Computed values

With DFT (r2SCAN), we obtain for MoNbW (C2/m) (at 4 GPa) an a of 9.556 Å, a unit-cell edge length b of 4.501 Å, a cell length c of 5.534 Å, a density ρ of 12.74 g cm⁻³, a mean nearest-neighbor separation of 2.743 Å and a d<sub>min</sub>(Mo–first shell) of 2.733 Å.

With DFT (r2SCAN), we obtain for PbS (Pm-3m) an a of 3.637 Å, a density ρ of 8.261 g cm⁻³, a mean nearest-neighbor separation of 3.149 Å, a d<sub>min</sub>(S–first shell) of 3.149 Å and a maximum first-shell S–neighbour separation r<sub>max</sub> of 3.149 Å. In experiments on PbS (cubic, Fm-3m), the density is 7500 kg/m³ (299 K).

With hybrid DFT (HSE06), we obtain for CMgN<sub>2</sub> (R-3m) (-2% uniaxial strain along [0001]) an a of 3.297 Å, a cell length c of 13.81 Å, a density ρ of 2.466 g cm⁻³, a mean nearest-neighbor separation of 1.460 Å, a d<sub>min</sub>(N–first shell) of 1.216 Å and a maximum first-shell N–neighbour separation r<sub>max</sub> of 1.216 Å. Experimentally, unstrained CMgN2 (R-3m) has a = 3.273, c = 14.128 Å (powder X-ray diffraction).

With DFT-PBEsol, we obtain for Mn4CuAl5 (P4/mmm) an a of 2.754 Å, a cell length c of 16.79 Å, a density ρ of 5.452 g cm⁻³ and a mean nearest-neighbor separation of 2.563 Å.

With DFT (r2SCAN), we obtain for Co<sub>3</sub>Ni<sub>5</sub>Ti (Imm2) (remark: doubtful) an a of 3.574 Å, a unit-cell edge length b of 7.422 Å, a cell length c of 7.506 Å, a density ρ of 8.642 g cm⁻³ and a mean nearest-neighbor separation of 2.443 Å.

With HSE06+D3, we obtain for F<sub>3</sub>PS (Pmn2<sub>1</sub>) (at 8 GPa) an a of 5.781 Å, a unit-cell edge length b of 5.486 Å, a cell length c of 4.330 Å, a density ρ of 2.903 g cm⁻³, a mean nearest-neighbor separation of 1.592 Å and a d<sub>min</sub>(S–first shell) of 1.845 Å.

With DFT (r2SCAN), we obtain for AlO<sub>6</sub>ScZn<sub>3</sub> (R3m) (at 4.5 GPa) an a of 3.194 Å, a cell length c of 40.91 Å, a density ρ of 5.016 g cm⁻³, a mean nearest-neighbor separation of 1.930 Å, a d<sub>min</sub>(Al–first shell) of 1.844 Å and a maximum first-shell Al–neighbour separation r<sub>max</sub> of 1.875 Å.

Calculations on RbVOBr4 (C2) with r²SCAN+D3(BJ) (remark: doubtful: two programs disagree under rev-vdW-DF2) yield an a of 12.38 Å, a unit-cell edge length b of 4.421 Å and a cell length c of 7.509 Å.

With r²SCAN+D3(BJ), we obtain for C<sub>13</sub>H<sub>10</sub>N<sub>4</sub>S<sub>5</sub> (C2) (at 2 GPa) an a of 19.29 Å, a unit-cell edge length b of 5.485 Å, a cell length c of 6.638 Å, a density ρ of 1.825 g cm⁻³, a mean nearest-neighbor separation of 1.232 Å and a d<sub>min</sub>(N–first shell) of 1.020 Å.

Calculations on Cu<sub>2</sub>GaNi<sub>3</sub> (Cmmm) with DFT (r2SCAN) yield an a of 3.684 Å, a unit-cell edge length b of 10.93 Å, a cell length c of 3.338 Å, a density ρ of 9.219 g cm⁻³, a mean nearest-neighbor separation of 2.460 Å and a d<sub>min</sub>(Ga–first shell) of 2.463 Å.

With DFT-PBEsol, we obtain for BaGe<sub>2</sub>Mn<sub>2</sub> (I4/mmm) (-2% biaxial strain in the (001) plane) an a of 3.948 Å, a cell length c of 12.80 Å, a density ρ of 6.532 g cm⁻³, a mean nearest-neighbor separation of 2.581 Å, a d<sub>min</sub>(Ge–first shell) of 2.388 Å and a maximum first-shell Ge–neighbour separation r<sub>max</sub> of 2.388 Å. Measurements on unstrained BaGe2Mn2 (I4/mmm) find a = 4.473, c = 10.98 Å (270 K, neutron powder diffraction).

Calculations on In<sub>3</sub>Ti<sub>2</sub> (P4/m) with DFT (r2SCAN) yield an a of 6.765 Å, a cell length c of 4.313 Å, a density ρ of 7.407 g cm⁻³ and a mean nearest-neighbor separation of 2.903 Å.